Calculated properties

r²SCAN+rVV10 predicts that ordered Sn<sub>0.25</sub>Ge<sub>0.125</sub>Si<sub>0.625</sub> (Pm) ((100)-plane biaxial strain: +4.5%, cell clamped out of plane) has a computed band gap of 0.00 eV. DFT (PBEsol) predicts that K3BiO3 (P213) (-1.5% biaxial strain in the (111) plane) has a lattice constant a of 8.298 Å, a density of 4.353 g/cm³, a mean distance to the nearest neighbour of 2.322 Å, a shortest distance from O to its first shell of neighbours of 2.061 Å, a longest distance from O to its first shell of neighbours of 2.066 Å and a strain normal to the (111) plane of 1.248 %. DFT (PBE) predicts that ordered Cd<sub>0.5</sub>Hg<sub>0.5</sub>S (P3m1) (+1% [0001] uniaxial strain) has a volume of 26.8 Å³ per atom. DFT-LDA predicts that KBBF (KBe<sub>2</sub>BO<sub>3</sub>F<sub>2</sub>) (R32) (-1.5% equibiaxial strain in (0001)) has a mean electron effective mass of 0.59 electron masses. HSE06 hybrid DFT predicts that GaAl2B2As5 (Imm2) (-3% uniaxial strain along [100], other dimensions held) has a computed band gap of 0.99 eV. PET-OMat-S (machine-learned potential) predicts that Ru4C3Si (R3) has a volume of 11.9 Å³ per atom. PET-OMat-S (machine-learned potential) predicts that nickel orthotitanate (Fd-3m) has a shear modulus (Hill average) of 74.63 GPa, a Young's modulus (Hill average) of 196.5 GPa, an elastic constant C11 of 261.2 GPa, an elastic constant C12 of 137.0 GPa, an elastic constant C44 of 84.38 GPa and a Poisson's ratio (Hill average) of 0.316. HSE06 hybrid DFT predicts that an isolated sheet of Zr<sub>2</sub>TiS<sub>3</sub>Se<sub>3</sub> has a computed smallest direct gap of 1.532 eV. SCAN gives Cr2OSI2 (Pmm2) (remark: doubtful: it includes the strain energy of another functional's geometry) a formation energy of -1.17 eV per atom. HSE06@PBE gives lanthanum lutetium oxide (P3m1) a computed band gap of 6.05 eV. In experiments on LaLuO3 (perovskite, Pnma), the optical gap is 5.6 eV. PET-OMat-S (machine-learned potential) predicts that B27 titanium monosilicide (-0.5% [010] uniaxial strain) has a volume of 14.9 Å³ per atom. DFT (PBEsol) predicts that chalcopyrite zinc germanium arsenide (-1% equibiaxial strain in (110)) (remark: doubtful: the gap is so narrow that the bands may be inverted) has a mean electron effective mass of 0.02 electron masses. r²SCAN+rVV10 predicts that ordered W<sub>0.25</sub>Mo<sub>0.75</sub>Te<sub>2</sub> (Imm2) (at a pressure of 1.5 GPa) (remark: doubtful) has a mean electron effective mass of 0.47 electron masses. DFT (PBEsol) predicts that ordered Hf<sub>0.25</sub>Zr<sub>0.75</sub>S<sub>2</sub> (P-43m) has a lowest optical phonon at the zone centre (negative if imaginary) of 23.42 cm⁻¹. WC gives ZrCo<sub>2</sub> (Fd-3m) a density of states within about 0.2 eV of the Fermi level of 1.237 states/eV per atom. DFT (PBEsol) gives TaWCo4 (P-6m2) a formation energy of -0.15 eV per atom. PW91 predicts that Ga<sub>2</sub>AlPAs<sub>2</sub> (P3m1) (+2.4% [0001] uniaxial strain) has an energy relative to the unstrained cell of 5.185 meV/atom and a uniaxial stress, positive in tension of 3.043 GPa. DFT (PBEsol) gives Sn<sub>2</sub>F<sub>3</sub>I (Cmcm) (+1% [100] uniaxial strain) a mean electron effective mass of 0.38 electron masses. SCAN gives rock-salt HfN (Fm-3m) (-3% biaxial strain in the (001) plane) a volume of 10.8 Å³ per atom. Experimentally, unstrained HfN (Fm-3m) has a volume of 11.53 Å³/atom (diffraction). r2SCAN meta-GGA gives ThNi<sub>2</sub> (Fd-3m) a Poisson's ratio (Hill average) of 0.357, a longitudinal speed of sound in a polycrystal of 4.057 km/s, a transverse speed of sound in a polycrystal of 1.911 km/s and an elastic Debye temperature of 253.8 K. DFT (PBE) gives magnesium metagermanate (I4/mcm) (at a pressure of 7.5 GPa) a mean electron effective mass of 0.31 electron masses. DFT-LDA gives TeSe (Imma) a density of states within about 0.4 eV of the Fermi level of 0.527 states/eV per atom. DFT (PBE) gives BiSeBr (Pnma) (on the lattice of BiSeI) a mean electron effective mass of 0.36 electron masses. PW91 predicts that Na<sub>6</sub>CO (P-6m2) has a density of states within about 0.2 eV of the Fermi level of 0.331 states/eV per atom. PET-OMAD-S (machine-learned potential) predicts that Ta<sub>2</sub>VMoC<sub>2</sub> (P3m1) (remark: without LO-TO splitting) has a highest zone-center phonon frequency of 686 cm⁻¹. r2SCAN meta-GGA gives ordered Hg<sub>0.5</sub>Zn<sub>0.5</sub>Ga<sub>2</sub>S<sub>4</sub> (C2) a mean electron effective mass of 0.23 electron masses. SevenNet-l3i5+D3(BJ) (machine-learned potential) predicts that CaMg2N2 (P-3m1) has a bulk modulus of 114 GPa. DFT (PBE) gives LiCo<sub>6</sub>Bi<sub>4</sub> (P-6m2) a spin polarisation near the Fermi level of -34.83 % and a largest spin moment on one atom of 1.201 μB. DFT (PBEsol) predicts that Al<sub>4</sub>PN<sub>3</sub> (P-43m) (remark: without LO-TO splitting) has a highest zone-center phonon frequency of 566 cm⁻¹. DFT (PBE) predicts that La<sub>5</sub>Co<sub>3</sub>Ga<sub>2</sub> (I2<sub>1</sub>3) has a lattice constant a of 9.764 Å. PET-OMat-S (machine-learned potential) gives HfSi<sub>5</sub>C<sub>6</sub> (P3m1) a lowest optical phonon at the zone centre (negative if imaginary) of 18.20 cm⁻¹. PET-OMat-S (machine-learned potential) predicts that a sheet of CuI (-3% uniaxial strain in its plane, at right angles to a shortest lattice vector) has an energy relative to the unstrained cell of 3.955 meV/atom and a uniaxial stress, positive in tension of -1.021 N/m.